Computed values

PBEsol predicts that Al1 Co1 Fe2 Sc2 [No. 12] has a magnetic moment of 0.54 μB per atom.

PBEsol+SOC gives Fe2 Pd1 Pt1 Si2 [No. 99] a magnetic moment of 0.59 μB per atom.

r²SCAN predicts that Ti2ZnCdMg4 [P4/mmm] (1 + 1 superlattice) (remark: not the ground state) has a magnetic moment of 0.28 μB per atom.

PBEsol predicts that Ta3FeNi [Cmme] (2 + 2 superlattice) has a magnetic moment of 0.29 μB per atom.

AM05 gives B19 TiAu [Pmma] a magnetic moment of 0.20 μB per atom.

TASK predicts that Ni1 Pt2 [No. 139] has a magnetic moment of 0.58 μB per atom.

PBEsol gives Ba1 Co3 Pb2 [No. 191] (remark: doubtful) a magnetic moment of 0.14 μB per atom.

r²SCAN predicts that Co4 Mn1 Nb1 [No. 51] ((2+2) SL) has a magnetic moment of 1.72 μB per atom.

r²SCAN predicts that Au1 Ca1 Co1 Ge1 Si1 [No. 115] ((2+2) SL) has a magnetic moment of 0.31 μB per atom.

MS0 predicts that Ag2 Al2 Cu2 Mn1 Zn1 [No. 123] ((2+2) SL) has a magnetic moment of 0.49 μB per atom.

HSE06 predicts that USbTe [P4/nmm] has a magnetic moment of 0.94 μB per atom. In experiments on it, the saturation moment per atom is 0.64 μB (5 K, spontaneous moment from easy-axis magnetisation).

LDA gives Ag1 Au1 Ti2 [No. 10] ((4+4) SL) (remark: doubtful: the result may owe much to the strain of another method's geometry) a magnetic moment of 0.33 μB per atom.

PBEsol gives Cd1 Mn1 Se2 [No. 187] ((2+2) SL) (remark: not the ground state) a magnetic moment of 1.17 μB per atom.

PBEsol predicts that Fe1 Mn1 Ni3 Pt1 [No. 47] ((1+1) SL) has a magnetic moment of 1.34 μB per atom.

SCAN predicts that Cu1 Mn1 Na1 Te2 [No. 156] has a magnetic moment of 1.00 μB per atom.

r²SCAN gives Sc4CoZnAlGa [R3m] (1 + 1 superlattice) a magnetic moment of 0.08 μB per atom.

PBEsol predicts that Fe3 Ni1 [No. 12] has a magnetic moment of 1.83 μB per atom.

r²SCAN gives Bi1 Te1 U1 [No. 129] a magnetic moment of 0.94 μB per atom. In the lab, it shows a saturation moment per atom of 0.7333 μB (single crystal, along c, 2 K, VSM magnetisation against field).

optB86b-vdW predicts that Ba2 Co1 Mg4 Pt1 [No. 12] ((2+2) SL) has a magnetic moment of 0.02 μB per atom.

WC gives Ir6 Mn1 Mo1 [No. 187] ((1+1) SL) a magnetic moment of 0.29 μB per atom.

HSE06 predicts that Eu2 F1 H1 Li2 Te2 [No. 115] ((1+1) SL) has a magnetic moment of 1.75 μB per atom.

LDA (VWN) predicts that Co3 Ga1 Sc4 [No. 123] has a magnetic moment of 0.00 μB per atom.

PBEsol+SOC predicts that Mo2Ni3Pt3 [R-3m] (1 + 1 superlattice) (remark: doubtful) has a magnetic moment of 0.24 μB per atom.

LDA gives B2 Ir3 Pu1 [No. 191] a magnetic moment of 0.85 μB per atom.

PBEsol gives FeIr4ZnGa2 [P4/mmm] a magnetic moment of 0.53 μB per atom.

r²SCAN predicts that Co1 Mn2 Ni1 [No. 65] has a magnetic moment of 2.12 μB per atom.

PBEsol predicts that Co3Ni3Cu2 [Pmm2] (1 + 1 superlattice) has a magnetic moment of 0.81 μB per atom.

PBEsol predicts that BaSrEuBi2 [P2/m] (1 + 1 superlattice) has a magnetic moment of 1.39 μB per atom.

r²SCAN predicts that Co1 Fe2 Pt3 [No. 123] has a magnetic moment of 1.59 μB per atom.

PBEsol+SOC gives Ge2 Nd1 Pt2 [No. 139] a magnetic moment of 0.70 μB per atom.

r²SCAN-L predicts that Co1 Mn1 Zn2 [No. 123] has a magnetic moment of 1.15 μB per atom.

optPBE-vdW gives WPtRhCo [Ama2] (1 + 1 superlattice) a magnetic moment of 0.20 μB per atom.